Q: What does GGA-PBE give for SrZrZn4Si4 (space group P4mm)?
A: The crystallographic density Dx is 5.104 g/cm3, the ⟨dNN⟩ is 2.579 Å, the a-axis length is 4.138 Å, the c is 10.50 Å and the Zn-site bond distance averaged over the first neighbor shell is 2.501 Å.

Q: What does rVV10 give for gold(II) fluoride (AuF2) (space group Pbca)?
A: The crystallographic density Dx is 8.239 g/cm3, the ⟨dNN⟩ is 2.128 Å, the a-axis length is 5.251 Å, the unit-cell edge length b is 6.004 Å, the c is 6.008 Å and the Au-site bond length averaged over the 4 nearest neighbours is 2.129 Å.

Task: estimate the LDA result for tetragonal SiS2 (space group I-42d).
Answer: crystallographic density Dx 2.458 g/cm3, ⟨dNN⟩ 2.132 Å, a-axis length 5.368 Å, c 8.648 Å and Si-site bond length averaged over the 4 nearest neighbours 2.132 Å
As measured, it has a = 5.42, c = 8.718 Å (X-ray diffraction). As measured, SiS2 (orthorhombic, Ibam) has a density of 2.04 g/cm³.

Q: What does r²SCAN+D3(BJ) give for Al4Se3S (space group P3m1)?
A: The crystallographic density Dx is 3.255 g/cm3, the ⟨dNN⟩ is 2.407 Å, the a-axis length is 3.693 Å, the c is 32.55 Å and the Al-site bond length averaged over the 4 nearest neighbours is 2.449 Å.

Task: estimate the GGA-PBEsol result for CsCl-type LiAg (space group Pm-3m) (remark: doubtful).
Answer: crystallographic density Dx 6.373 g/cm3
Measurements on LiAg (Pm-3m) find a density of 5.99 g/cm³ (CsCl type).

Task: estimate the r²SCAN result for Pb2NbSnO6 (space group P4/mmm).
Answer: crystallographic density Dx 8.796 g/cm3, ⟨dNN⟩ 2.193 Å, a-axis length 4.093 Å, c 8.137 Å and Nb-site bond length averaged over the 6 nearest neighbours 2.025 Å

Q: What does GGA-PBEsol give for Hf2NbVO8 (space group Cmm2)?
A: The crystallographic density Dx is 7.499 g/cm3, the ⟨dNN⟩ is 1.997 Å, the a-axis length is 6.676 Å, the unit-cell edge length b is 6.717 Å, the c is 6.210 Å and the Nb-site bond length averaged over the 6 nearest neighbours is 1.995 Å.

Task: estimate the GGA-PBEsol result for Hg4Se3S (space group P-43m) (-2.4% biaxial strain in the (001) plane).
Answer: crystallographic density Dx 8.018 g/cm3, ⟨dNN⟩ 2.591 Å, minimum first-shell distance around S 2.557 Å, distance from S to its farthest first-shell neighbor 2.557 Å and perpendicular strain ε⊥ along the (001) normal 3.578 %

Task: estimate the GGA-PBEsol result for rubidium niobate (RbNbO3) (space group P4mm) (remark: doubtful: the cells may differ in a second way, such as a distortion that only some of them made, so their differences needn't come from the stated change).
Answer: crystallographic density Dx 4.722 g/cm3, ⟨dNN⟩ 2.078 Å, a-axis length 3.828 Å, c 5.432 Å and Rb-site bond length averaged over the 12 nearest neighbours 3.184 Å

Q: What does GGA-PBEsol give for D022 titanium trialuminide?
A: The crystallographic density Dx is 3.427 g/cm3, the ⟨dNN⟩ is 2.700 Å, the a-axis length is 3.819 Å, the c is 8.561 Å and the Ti-site bond length averaged over the 12 nearest neighbours is 2.812 Å.
Experimentally, it has a density of 3.3 g/cm³ and a = 3.848, c = 8.596 Å.

Q: What does GGA-PBEsol give for HfVCSi (space group R3m)?
A: The crystallographic density Dx is 8.428 g/cm3, the ⟨dNN⟩ is 2.230 Å, the a-axis length is 3.078 Å, the c is 19.41 Å and the V-site bond length averaged over the 3 nearest neighbours is 2.051 Å.

Q: What does GGA-PBEsol give for HfCoSi (space group F-43m) (-1.5% biaxial strain in the (110) plane)?
A: The crystallographic density Dx is 9.560 g/cm3, the ⟨dNN⟩ is 2.439 Å, the minimum first-shell distance around Co is 2.430 Å, the distance from Co to its farthest first-shell neighbor is 2.501 Å and the perpendicular strain ε⊥ along the (110) normal is 1.682 %.

Q: What does GGA-PBE give for WSeO6 (space group Pmma)?
A: The crystallographic density Dx is 5.131 g/cm3, the ⟨dNN⟩ is 1.779 Å, the a-axis length is 7.425 Å, the unit-cell edge length b is 7.352 Å, the c is 4.255 Å and the Se-site bond length averaged over the 5 nearest neighbours is 1.825 Å.

Q: What does GGA-PBE give for Mg14ZnSn (space group Amm2)?
A: The crystallographic density Dx is 2.432 g/cm3, the ⟨dNN⟩ is 3.115 Å, the a-axis length is 10.24 Å, the unit-cell edge length b is 6.373 Å, the c is 10.98 Å and the Sn-site bond length averaged over the 12 nearest neighbours is 3.154 Å.

Task: estimate the GGA-PBEsol result for BaPbHf2O6 (space group Amm2).
Answer: crystallographic density Dx 9.357 g/cm3, ⟨dNN⟩ 2.160 Å, a-axis length 8.254 Å, unit-cell edge length b 5.830 Å, c 5.883 Å and Hf-site bond length averaged over the 6 nearest neighbours 2.072 Å

Task: estimate the rev-vdW-DF2 result for GeTe (space group F-43m).
Answer: crystallographic density Dx 4.402 g/cm3, ⟨dNN⟩ 2.906 Å, a-axis length 6.710 Å and shortest distance between germanium and a neighbouring atom 2.906 Å
In the lab, GeTe (R3m) shows a density of 6.19 g/cm³ (298 K).